First-principles data

With HSE06, we obtain for neutral Zn on the Te site in ordered Cd₀.₇₅Zn₀.₂₅Se₀.₅Te₀.₅ in Amm2, No. 38 (supercell size: 32 atoms) a calculated largest Eg near the Fermi energy of 1.129 eV and a calculated occupied-unoccupied gap of 1.129 eV. With HSE06, we obtain for the neutral Cd vacancy (site 1 of 3) in Cd₃Zn₃STe₅ in P1, No. 1 (supercell size: 24 atoms) a calculated largest Eg near the Fermi energy of 1.434 eV and a calculated occupied-unoccupied gap of 0.000 eV. Calculations on a Hg-on-In substitution (next to 1 In and 3 Se) in In₂GaSe₃ in C2/m, No. 12 (substituted fraction x = 1/12) with r²SCAN+D3(BJ)-ATM yield a calculated largest Eg near the Fermi energy of 1.074 eV and a calculated occupied-unoccupied gap of 0.000 eV. With HSE06, we obtain for a neutral O vacancy (site 2 of 3) in La2ScFeO6 in P-1 (30-atom cell) (remark: not the ground state) a calculated largest Eg near the Fermi energy of 0.982 eV, a calculated occupied-unoccupied gap of 0.564 eV, a net spin magnetisation per cell of 13 μB and a highest spin moment of any atom of 4.135 μB. Calculations on the neutral H vacancy in CsRbHOCl in Cm, No. 8 (supercell size: 30 atoms) with r2SCAN yield a calculated largest Eg near the Fermi energy of 1.922 eV and a calculated occupied-unoccupied gap of 1.837 eV. With HSE06, we obtain for Pb substituting for Bi in RbLi2BiCl6 in R-3 (1 in 4) a calculated largest Eg near the Fermi energy of 3.267 eV, a calculated occupied-unoccupied gap of 0.893 eV, a net spin magnetisation per cell of 1 μB and a highest spin moment of any atom of 0.229 μB. When undoped Bi4Si3O12 (I-43d) is measured, the optical gap is 4.35 eV (single crystal, transmission cut-off wavelength). With HSE06, we obtain for a Ti-on-Bi substitution in Bi₄Si₃O₁₂ (bismuth orthosilicate) in I4̄3d, No. 220 (substituted fraction x = 1/8) a calculated largest Eg near the Fermi energy of 3.228 eV, a calculated occupied-unoccupied gap of 3.228 eV, a net spin magnetisation per cell of 1 μB and a highest spin moment of any atom of 0.729 μB. Calculations on ordered Mg₀.₅Hg₀.₅Te in C2/c, No. 15 with HSE06 yield a calculated largest Eg near the Fermi energy of 2.205 eV and a calculated occupied-unoccupied gap of 2.205 eV. Calculations on ordered In₀.₈Ga₀.₂P₀.₆Sb₀.₄ in I4̄m2, No. 119 with HSE06 yield a calculated largest Eg near the Fermi energy of 0.533 eV and a calculated occupied-unoccupied gap of 0.533 eV. Calculations on ordered Ge₀.₃₁₂₅Si₀.₆₈₇₅ in P3m1, No. 156 with LDA yield a calculated largest Eg near the Fermi energy of 0.278 eV and a calculated occupied-unoccupied gap of 0.278 eV. With HSEsol, we obtain for BaMg2Sb2 in C2/c a calculated largest Eg near the Fermi energy of 1.608 eV and a calculated occupied-unoccupied gap of 1.608 eV. Calculations on RbCdCrCl₆ in P312, No. 149 with HSE06 yield a calculated largest Eg near the Fermi energy of 4.178 eV, a calculated occupied-unoccupied gap of 4.178 eV and a highest spin moment of any atom of 2.886 μB. With r2SCAN, we obtain for neutral K on the Rb site (site 2 of 2) in ordered Rb₀.₈K₀.₂F in Immm, No. 71 (supercell size: 30 atoms) a calculated largest Eg near the Fermi energy of 6.418 eV and a calculated occupied-unoccupied gap of 6.418 eV. When undoped SrSnO3 (Pnma) is measured, the band gap is 3.93 eV. Calculations on a Zr-on-Sn substitution in orthorhombic strontium stannate in Pnma, No. 62 (substituted fraction x = 1/8) with HSE06 yield a calculated largest Eg near the Fermi energy of 4.069 eV and a calculated occupied-unoccupied gap of 4.069 eV. Calculations on Ga7AlP6As2 in Cmm2 with HISS yield a calculated largest Eg near the Fermi energy of 2.337 eV and a calculated occupied-unoccupied gap of 2.337 eV. With DD-RSH-CAM, we obtain for a P-on-N substitution (site 1 of 3) in Mg₂TiSiN₄ in Pmn2₁, No. 31 (substituted fraction x = 1/16) a calculated largest Eg near the Fermi energy of 3.281 eV and a calculated occupied-unoccupied gap of 3.281 eV. With TASK, we obtain for neutral S on the Ge site (site 1 of 4) in ordered Sn₀.₂Ge₀.₈S₀.₄Te₀.₆ in Cm, No. 8 (supercell size: 30 atoms) a calculated largest Eg near the Fermi energy of 0.323 eV and a calculated occupied-unoccupied gap of 0.000 eV. With HSE06, we obtain for the neutral Ag vacancy in Ag₃PO₄ (silver orthophosphate) in R3c, No. 161 (supercell size: 32 atoms) a calculated largest Eg near the Fermi energy of 2.216 eV and a calculated occupied-unoccupied gap of 0.000 eV. In the lab, undoped Lu2SiO5 (C2/c) shows an optical gap of 6.6 eV (8 K). Calculations on a Cu-on-Si substitution in X1-lutetium oxyorthosilicate (substituted fraction x = 1/4) with DD-r²SCANH yield a calculated largest Eg near the Fermi energy of 3.397 eV, a calculated occupied-unoccupied gap of 2.667 eV, a net spin magnetisation per cell of 3 μB and a highest spin moment of any atom of 1.076 μB. With rev-vdW-DF2, we obtain for an O-on-N substitution (site 2 of 8) in YSc₃In₄N₈ in R3m, No. 160 (4.17% O doping) a calculated largest Eg near the Fermi energy of 0.534 eV and a calculated occupied-unoccupied gap of 0.000 eV. Calculations on a Nb-on-Si substitution in thortveitite-type indium disilicate (25% Nb doping) with TASK yield a calculated largest Eg near the Fermi energy of 4.107 eV and a calculated occupied-unoccupied gap of 0.000 eV. Calculations on a Lu-on-La substitution in La₃MnAlS₇ in P6₃, No. 173 (substituted fraction x = 1/6) with r²SCAN+rVV10 (remark: not the ground state) yield a calculated largest Eg near the Fermi energy of 1.406 eV and a calculated occupied-unoccupied gap of 1.406 eV. Calculations on Ti₂Ru₃Sb₂ in R3m, No. 160 with PBE0 yield a calculated largest Eg near the Fermi energy of 1.778 eV and a calculated occupied-unoccupied gap of 1.778 eV. With B3PW91, we obtain for neutral Al on the Se site (site 3 of 8) in ordered In₀.₂₅Ga₀.₅Al₀.₂₅Se in P3m1, No. 156 (supercell size: 48 atoms) (remark: doubtful: the k-mesh, or the interpolation on it, may be too coarse) a calculated largest Eg near the Fermi energy of 0.426 eV, a net spin magnetisation per cell of 0.000 μB and a highest spin moment of any atom of 0.000 μB. Calculations on a La-on-Mo substitution in majindeite (Mg₂Mo₃O₈) (substituted fraction x = 1/6) with optB88-vdW (remark: doubtful: the cells may differ in a second way, such as a distortion that only some of them made, so their differences needn't come from the stated change) yield a calculated largest Eg near the Fermi energy of 0.532 eV and a calculated occupied-unoccupied gap of 0.000 eV. With DSH, we obtain for a Pd-on-Mg substitution in Mg₂C (dimagnesium carbide) in Fm3̄m, No. 225 (2.5% Pd doping) a calculated largest Eg near the Fermi energy of 0.731 eV, a calculated occupied-unoccupied gap of 0.542 eV, a net spin magnetisation per cell of 2 μB and a highest spin moment of any atom of 0.517 μB. Calculations on a Se-on-Br substitution (3-fold site) in Ba₄SbBr₅ in C2/m, No. 12 (substituted fraction x = 1/15) with PBEsol yield a calculated largest Eg near the Fermi energy of 1.125 eV and a calculated occupied-unoccupied gap of 0.267 eV. With HSE06, we obtain for the neutral Pb vacancy in Pb₂HgS₂I₂ in C2/m, No. 12 (supercell size: 35 atoms) a calculated largest Eg near the Fermi energy of 2.285 eV, a calculated occupied-unoccupied gap of 0.000 eV, a net spin magnetisation per cell of 2 μB and a highest spin moment of any atom of 0.428 μB. With HSE06, we obtain for the neutral Sr vacancy in Sr₂OsH₆ in Fm3̄m, No. 225 (supercell size: 72 atoms) a calculated largest Eg near the Fermi energy of 2.702 eV, a calculated occupied-unoccupied gap of 0.000 eV, a net spin magnetisation per cell of 2 μB and a highest spin moment of any atom of 0.256 μB. Calculations on P substituting for Te (site 2 of 2) in Ba4SeTe3 in Pmmm (1 in 12) with r²SCANh (remark: doubtful) yield a calculated largest Eg near the Fermi energy of 1.187 eV. Calculations on CsLi₂BiBr₆ in R3̄, No. 148 with DD-r²SCANH yield a calculated largest Eg near the Fermi energy of 5.555 eV and a calculated occupied-unoccupied gap of 5.555 eV. With r2SCAN, we obtain for the neutral Ga vacancy (site 5 of 7) in ordered In₀.₁₂₅Ga₀.₈₇₅P₀.₂₅As₀.₇₅ in P1, No. 1 (supercell size: 32 atoms) a calculated largest Eg near the Fermi energy of 0.862 eV and a calculated occupied-unoccupied gap of 0.000 eV.